DFT results

| compound | space group | system | functional | remark | result | lab value |
|---|---|---|---|---|---|---|
| TiCrN2 (titanium chromium nitride) | P3m1 | - | r²SCAN | - | net spin moment 0.69 μ_B/atom | - |
| KSnPBr2 | P-6m2 | - | r²SCAN | - | GH 12.51 GPa; Hill-averaged Young's modulus 33.09 GPa; elastic constant C11 46.42 GPa; elastic constant C12 30.03 GPa; elastic constant C13 15.70 GPa; elastic constant C33 64.00 GPa | - |
| Al3AsSb2 | P3m1 | -1.5% biaxial strain in the (11-20) plane | LDA | - | average volume per atom 25.8 A^3/atom | - |
| La2NiCuSb4 (lanthanum nickel copper antimonide) | P-4m2 | - | revPBE | - | average volume per atom 25.7 A^3/atom | - |
| Al3NPAs | P3m1 | - | MACE-MPA-0 (machine-learned potential) | - | lowest zone-center optical phonon frequency (negative if imaginary) 79.25 cm⁻¹ | - |
| Au4PbGeP4 | Amm2 | (010) biaxial strain, ε∥ = +2.25%, ε⊥ = 0 | PBE | - | N(E) within ~0.2 eV of EF 0.364 states/eV per atom; elastic strain energy 15.78 meV/atom; average in-plane stress (σxx + σyy)/2 (tensile > 0) 5.106 GPa | - |
| Ba2TiSnO6 (barium titanium tin oxide) | Fm-3m | -2.4% (001) biaxial strain | PET-OMat-S (machine-learned potential) | - | lowest zone-center optical phonon frequency (negative if imaginary) 102.5 cm⁻¹ | - |
| K2NiF4-type calcium orthogermanate | - | - | rigid-ion Morse (force field) | - | energy relative to the P21/c phase -110.6 meV/atom | - |
| InGaCdO4 (indium gallium cadmium oxide) | R3m | - | MACE-MPA-0 (machine-learned potential) | - | average volume per atom 13.3 A^3/atom | - |
| Ta2TiC2Si | I4mm | - | PBE | - | N(E) within ~0.2 eV of EF 0.269 states/eV per atom | - |
| MoSeTe | P63mc | - | PBE+D3(BJ) | - | elastic constant C13 15.62 GPa; elastic constant C33 72.11 GPa; elastic constant C44 26.99 GPa; ν_VRH 0.192 | - |
| MnFe2Ni9 | Cmmm | -1.5% biaxial strain in the (001) plane | PBE | - | N(E) within ~0.4 eV of EF 0.800 states/eV per atom; spin polarisation near the Fermi level -33.03 %; largest local spin magnetic moment μ_spin 3.161 μ_B | - |
| SrCaHf2O6 | P4/mmm | - | PBE | - | average volume per atom 14.0 A^3/atom | - |
| cubic zinc sulfide | - | uniaxial [111] strain of +1% | PBEsol | without LO-TO splitting | highest optical phonon frequency at Γ 279 cm⁻¹ | unstrained ZnS (F-43m): highest zone-centre phonon 276.9 cm⁻¹ (inelastic neutron scattering at room temperature) |
| SrZrFe4 | F-43m | at 8 GPa | PBE | - | largest local spin magnetic moment μ_spin 2.055 μ_B | - |
| InGa5N6 (indium gallium nitride) | P3m1 | - | WC | - | computed min. direct gap 0.908 eV | - |
| HfSnS2Se2 | P2/m | +3% biaxial strain in the (100) plane | LDA | - | elastic strain energy 15.26 meV/atom; average in-plane stress (σxx + σyy)/2 (tensile > 0) 3.537 GPa | - |
| Si2GeO6 | C222 | - | PBE | - | lattice parameter a 5.167 Å; lattice constant b 9.103 Å; c-axis lattice parameter 5.700 Å; calculated density 2.785 g/cc; mean nearest-neighbor separation 1.637 Å; shortest Ge–neighbor distance in the first coordination shell 1.744 Å | - |
| Au4Ag5Sn3 | P3m1 | on the lattice of Ni4Ag5Sn3 | PBEsol | - | N(E) within ~0.4 eV of EF 0.222 states/eV per atom | - |
| TiTaC2 (titanium tantalum carbide) | P4/mmm | using the ZrTaC2 cell parameters | PBE | - | N(E) within ~0.2 eV of EF 0.342 states/eV per atom; average Fermi velocity 6.237 10⁵ m/s | - |
| TiMo3N2 | Imm2 | - | PBEsol | - | average volume per atom 11.7 A^3/atom | - |
| TcNBr | P-6m2 | - | r²SCAN | doubtful: it includes the strain energy of another functional's geometry | heat of formation 0.46 eV/atom | - |
| copper | Fd-3m | - | LDA | doubtful | N(E) within ~0.2 eV of EF 0.311 states/eV per atom | - |
| paraelectric strontium bismuth tantalate | I4/mmm | at a pressure of 4 GPa | PBEsol | - | computed Eg 2.12 eV | SrBi2Ta2O9 (Cmc21) at ambient pressure: band gap 3.94 eV (photoconductivity) |
| Zr2VN3 | C2/m | +2% biaxial strain in the (001) plane | MACE-MPA-0 (machine-learned potential) | - | average volume per atom 11.7 A^3/atom | - |
| SrCaTiSnO6 | I-4 | -1.5% biaxial strain in the (100) plane, other dimensions held | rigid-ion Morse (force field) | - | elastic strain energy 7.254 meV/atom; average in-plane stress (σxx + σyy)/2 (tensile > 0) -6.542 GPa | - |
| MnNi2Cu2 | I4/mmm | - | PET-OMat-S (machine-learned potential) | - | average volume per atom 11.6 A^3/atom | - |
| Y3AlN4 (yttrium aluminum nitride) | I4/mmm | Immm site ordering, fraction of unlike pairs = 50% | WC | doubtful: it includes the strain energy of another functional's geometry | energy relative to the ordered Cmmm structure 23.50 meV/atom | - |
| Pb2SbNbO6 | Amm2 | - | HSE06@PBE | - | computed Eg 2.28 eV | - |
| CdZn4Te5 | I-4m2 | at 6 GPa | PBEsol | - | lattice parameter a 4.201 Å; c-axis lattice parameter 29.93 Å; calculated density 6.364 g/cc; mean nearest-neighbor separation 2.564 Å; shortest Te–neighbor distance in the first coordination shell 2.545 Å; first-shell Te bond distance (max.) 2.702 Å | - |
| aluminum vanadate | Cmmm | - | PBE | doubtful: the gap is so narrow that the bands may be inverted | electron band mass 0.83 m_0 | - |
| HfSi2C3 | P3m1 | - | optB88-vdW | - | computed Eg 0.00 eV | - |